Benchmark for OsC6N4H8Cl4 (P-1)

Volume. Calculations give 12.06 Å³/atom with r²SCAN+rVV10. Measurements give 12.45 Å³/atom (100 K, diffraction).